PBE run on Zn5Se4Te (space group I-4m2), (100) surface, 6.2 Å film finished: ionization potential = 5.3 eV
LDA run on Mn2FeSn(100) surface (space group #40), 8.6 Å thick film (remark: doubtful: it includes the strain energy of another functional's geometry) finished: surface energy = 1.9 J/m²
PBEsol run on TiNbC2 (space group #123), neutral antisite Ti on the Nb sublattice, 32-atom supercell finished: density of states within about 0.4 eV of the Fermi level = 0.297 states/eV per atom
LDA run on Li2AgCd, slab cut parallel to the (100) plane, thickness ≈ 11 Å, indexed as {110} in the underlying cubic cell, Au substituted for the outermost Ag finished: work function = 4.0 eV
r2SCAN run on CaCd2P2(11-20) surface (space group #164), 6.5 Å thick film finished: theoretical band gap = 0.8 eV [experiment: bulk CaCd2P2 (P-3m1): band gap 1.58 eV (powder, photoluminescence)]
PET-OMat-S (machine-learned potential) run on SnSi5Ge6 (space group #156), B substitutional on Si (site 3 of 5), site fraction 1/15 finished: substitution energy = 0.7 eV
HSE06@PBE run on Mg2Pt3O8 (space group R-3m), (0001) surface, 9.7 Å film finished: theoretical smallest direct gap = 3.539 eV
MS2 run on Y4In4AlGaN10 (space group P2/m) (remark: doubtful: it includes the strain energy of another functional's geometry) finished: energy of mixing from Y2In2AlN5 and Y2In2GaN5 in the R-3m structure = -0.686 meV/atom
PBE run on Li2AgGe(0001) surface (space group #166), 14.4 Å thick film finished: mean distance to the nearest neighbour = 2.600 Å, distance between the film's outermost nuclei = 13.09 Å, shortest distance between two atoms = 2.562 Å
r2SCAN run on VF4 (vanadium tetrafluoride), Mo substitutional on vanadium in a sheet, site fraction 1/4 finished: net spin moment of the cell = 5 μB, largest spin moment on one atom = 1.357 μB
PBE+D3(BJ) run on ZnGa2S4 (zinc thiogallate) (space group #166), nanosheet, 1L finished: electron affinity = 4.0 eV
PBEsol run on Ti3SeS2 (space group Cm) finished: formation energy = -1.5 eV per atom
LDA run on orthorhombic germanium selenide, nanosheet, 4 monolayers finished: mean electron effective mass = 0.17 electron masses
PBEsol run on SnPbS2(110) surface (space group #123), 11.7 Å thick film finished: mean distance to the nearest neighbour = 2.633 Å, distance between the film's outermost nuclei = 8.908 Å, shortest distance between two atoms = 2.563 Å
SevenNet-0 (machine-learned potential) run on Be3Zn3S4Se2 (space group #8) (remark: without LO-TO splitting) finished: highest zone-center phonon frequency = 529 cm⁻¹
r2SCAN run on PtAu (space group #123) finished: bulk modulus = 208 GPa
PBEsol run on Ag (silver) (space group #166), (0001) surface plane, 4.7 Å thick film finished: surface energy = 1.0 J/m² [experiment: Ag (Fm-3m): mean surface energy 1.14 J/m² (crystal-vapor)]
r2SCAN run on HfZrTi2Si8 (space group Cm) finished: density of states within about 0.4 eV of the Fermi level = 0.244 states/eV per atom
r²SCAN+D4 run on In2Al6As5N3 (space group Pm) (remark: doubtful: it includes the strain energy of another functional's geometry) finished: formation energy = -0.6 eV per atom
PBE+D3(BJ) run on paraguanajuatite (bismuth(III) selenide), nanosheet, 3 monolayers finished: ionization potential = 5.5 eV
PBEsol run on Mg2Zn5CdO8 (space group Pm) finished: formation energy = -1.7 eV per atom
PBEsol run on ordered AlP0.5As0.5(100) surface (space group #31), 3.9 Å thick film finished: electron affinity = 3.8 eV
PBEsol run on GeSc2SeTe3 (space group Imm2) finished: lattice constant a = 5.714 Å, lattice constant b = 5.802 Å, lattice constant c = 11.24 Å, density = 5.564 g/cm³, mean distance to the nearest neighbour = 2.758 Å, shortest distance between two atoms = 2.594 Å
PBE run on C49 titanium disilicide(001) surface (space group #63), 5.3 Å thick film (remark: doubtful: it includes the strain energy of another functional's geometry) finished: surface energy = 1.7 J/m²
LDA (VWN) run on Mg2Pb (magnesium plumbide) (space group #225) finished: density of states within about 0.2 eV of the Fermi level = 0.111 states/eV per atom
PW91 run on SnS2 (tin disulfide) (space group #227) (remark: doubtful: it includes the strain energy of another functional's geometry) finished: formation energy = -0.4 eV per atom [experiment: SnS2 (P-3m1): formation enthalpy -167 kJ/mol, or -0.577 eV/atom (298 K)]
r2SCAN run on TiGeO4 (space group #113), neutral Ge vacancy, 24-atom supercell finished: mean outward shift of the defect site's first shell of neighbours = 0.168 Å, largest shift of a host atom = 0.567 Å
rVV10 run on Sn3Si5 (space group I-42m) finished: density of states within about 0.4 eV of the Fermi level = 0.420 states/eV per atom
r²SCAN+rVV10 run on Li3TlTe3 (space group #221), Sn substitutional on Tl, site fraction 1/8 (remark: doubtful) finished: density of states within about 0.4 eV of the Fermi level = 0.322 states/eV per atom
r2SCAN run on LiInO2 (space group P4/nmm), Mn substituting for Li, under +1.5% of biaxial strain in the (001) plane (on the ordered crystal's own axes), 25% Mn (remark: doubtful: the moment doesn't fit the electron count, so bands are partly filled on this k-mesh) finished: net spin moment of the cell = 4.962 μB, largest spin moment on one atom = 4.204 μB
PBE run on Li2FeNiO4 (space group #119) (remark: doubtful) finished: density of states within about 0.4 eV of the Fermi level = 0.548 states/eV per atom, spin polarisation near the Fermi level = -44.64 %
PBE run on ordered In0.5Ga0.5As(010) surface (space group #8), 4.2 Å thick film finished: surface energy = 0.4 J/m²